How well do first-principles methods describe HT-YbPdSb?

### Volume
| source | value | notes |
|---|---|---|
| measured | 21.76 Å³/atom | diffraction |
| r²SCAN | 22.05 Å³/atom | calculated |